{"compound": "CsKBrI", "space_group": "R3m", "system": "uniaxially strained by +2% along [0001]", "method": "MS2", "energy relative to the unstrained cell [meV/atom]": 0.584, "uniaxial stress, positive in tension [GPa]": 0.217}
{"compound": "rock salt ZnO", "system": "uniaxial [111] strain of -1.5%, laterally clamped", "expt.": "unstrained ZnO (P63mc): electronic permittivity 3.7; unstrained ZnO (hexagonal): refractive index 2.01 (powder, pigment); unstrained ZnO (zincite, P63mc): size of the birefringence 0.016 (at 589 nm, natural crystal, 99.63% ZnO)", "method": "DFT-r2SCAN", "lowest optical phonon at the zone centre (negative if imaginary) [cm⁻¹]": 252.6, "mean electronic relative permittivity": 4.726, "long-wavelength refractive index (mean over directions)": 2.174, "birefringence (extraordinary less ordinary index)": -0.012}
{"compound": "ZrGeO4", "space_group": "I41/amd", "method": "r²SCAN+rVV10", "mean electron mass [electron masses]": 0.64}
{"compound": "RhPd", "space_group": "P4/mmm", "method": "DFT (LDA)", "density of states within about 0.2 eV of the Fermi level [states/eV per atom]": 1.689, "mean Fermi velocity [10⁵ m/s]": 3.570, "Drude plasma energy (mean over directions) [eV]": 8.027, "Drude plasma energy (in the basal plane) [eV]": 7.995, "Drude plasma energy (along c) [eV]": 8.090, "resistivity times mean free path, ρλ (mean over directions) [10⁻¹⁶ Ω m²]": 3.867}
{"compound": "CuPd", "space_group": "P3m1", "method": "vdW-DF3-opt2", "density of states within about 0.2 eV of the Fermi level [states/eV per atom]": 0.593, "mean Fermi velocity [10⁵ m/s]": 5.226}
{"compound": "ordered GaP₀.₂As₀.₈", "space_group": "Imm2", "method": "DFT-r2SCAN", "remark": "without LO-TO splitting", "top optical phonon [cm⁻¹]": 359}
{"compound": "Ag₂SeO₄", "space_group": "Fddd", "expt.": "volume 14.60 Å³/atom (diffraction)", "method": "DFT-PBEsol", "volume [Å³ per atom]": 15}
{"compound": "Mg₄P₆N₁₂S", "space_group": "I-43m", "method": "DFT-r2SCAN", "remark": "without LO-TO splitting", "top optical phonon [cm⁻¹]": 1165}
{"compound": "alpha-N", "space_group": "Pa-3", "system": "pressurized to 3 GPa", "method": "r²SCAN+D4", "volume [Å³ per atom]": 15}
{"compound": "InAlPAs", "space_group": "P3m1", "system": "[1-100], [0001] shear strain component = +3%", "method": "DFT-PBEsol", "remark": "without LO-TO splitting", "top optical phonon [cm⁻¹]": 422}
{"compound": "AgInS₂", "space_group": "P-4m2", "method": "DFT-r2SCAN", "energy of formation [eV per atom]": -0.6}
{"compound": "Ti3S2Se4", "space_group": "P3m1", "method": "rVV10", "lowest optical phonon at the zone centre (negative if imaginary) [cm⁻¹]": 24.88}
{"compound": "AuS₂Br", "space_group": "C222₁", "method": "r²SCAN+D4", "mean electron mass [electron masses]": 0.39}
{"compound": "Co3Pt3Ni2", "space_group": "Fmmm", "method": "N12", "volume [Å³ per atom]": 12}
{"compound": "Ca2SrI6", "space_group": "P-62m", "method": "r²SCAN+SOC", "theoretical band gap [eV]": 3.3}
{"compound": "BaAgAl₆", "space_group": "P4/mmm", "method": "DFT-PBEsol", "energy of formation [eV per atom]": -0.2}
{"compound": "LiSiNO", "space_group": "R3m", "method": "DFT-PBEsol", "energy of formation [eV per atom]": -1.9}
{"compound": "perovskite KZnF3", "space_group": "Pm-3m", "expt.": "thermal conductivity 5.5 W/(m K) (295 K)", "method": "PET-MAD-S 1.6 (machine-learned potential)", "mean lattice thermal conductivity at 300 K [W/(m K)]": 3.451, "mean lattice thermal conductivity at 300 K with a single isotope of each element [W/(m K)]": 3.463}
{"compound": "Li₃ClI₂", "space_group": "Imm2", "system": "-1.5% (001) biaxial strain", "method": "DFT-r2SCAN", "remark": "without LO-TO splitting", "top optical phonon [cm⁻¹]": 362}
{"compound": "Rh₂GaGe", "space_group": "Fm-3m", "method": "optB88-vdW", "lowest optical phonon at the zone centre (negative if imaginary) [cm⁻¹]": 128.2}
{"compound": "AuPd₂Sn₂Sb", "space_group": "R-3m", "method": "DFT-PBEsol", "remark": "doubtful", "density of states within about 0.2 eV of the Fermi level [states/eV per atom]": 0.435}
{"compound": "ZnPdPtSi₂", "space_group": "C2", "method": "optB86b-vdW", "density of states within about 0.4 eV of the Fermi level [states/eV per atom]": 0.298}
{"compound": "L12 Pt₃Ag", "space_group": "Pm-3m", "method": "DFT-HSE06", "remark": "without LO-TO splitting", "top optical phonon [cm⁻¹]": 202}
{"compound": "CaCu2SeS", "space_group": "C2/m", "method": "DFT-HSE06", "theoretical band gap [eV]": 2.0}